DFT results

## NiZrS2 in Pnma
r2SCAN results
volume: 17.2 Å³/atom

## Mg2TiIn4 in I4/mmm
r2SCAN results
volume: 22.7 Å³/atom

## KNa2Ni2O4 in P21/c
r2SCAN+U results
volume: 13.8 Å³/atom

## YCu2F6 in C2/m
r2SCAN+U results
volume: 13.6 Å³/atom

## CdSb6S8I4 in P-1
r2SCAN+rVV10 results
volume: 28.8 Å³/atom
observed: volume 28.40 Å³/atom (diffraction)

## ZrNiSn (zirconium nickel tin) in P63mc
r2SCAN results
volume: 18.5 Å³/atom
observed: ZrNiSn (F-43m): volume 18.91 Å³/atom (diffraction)

## MoCrB in Pmma
r2SCAN results
volume: 10.7 Å³/atom

## Mn2Pd4Cu3 in C2/m
r2SCAN results
volume: 13.8 Å³/atom

## Sr4(BO3)2(O2) in P-1
r2SCAN results
volume: 14.8 Å³/atom

## Ag4Co2F9 in C2/c
r2SCAN+U results
volume: 14.1 Å³/atom

## Cs2Bi8Se13 in P21/m
r2SCAN+rVV10 results
volume: 31.1 Å³/atom
observed: volume 30.72 Å³/atom (diffraction)

## In7Ga4 in P-6m2
r2SCAN results
volume: 24.1 Å³/atom

## MgV4O10 in Pm
r2SCAN+U results
volume: 11.8 Å³/atom

## Co3Si in I4/mcm
r2SCAN results
volume: 10.6 Å³/atom

## Ag5Ga2 in C2/c
r2SCAN results
volume: 16.9 Å³/atom

## ScFeZn11 in C2/m
r2SCAN results
volume: 14.6 Å³/atom